Calculated properties

In experiments on MoTe2 (2H, P63/mmc) at ambient pressure, the band gap is 1.0 eV.
Task: estimate the DFT-LDA result for 2H-MoTe$_2$ (pressurized to 1 GPa).
Answer: theoretical band gap 0.5 eV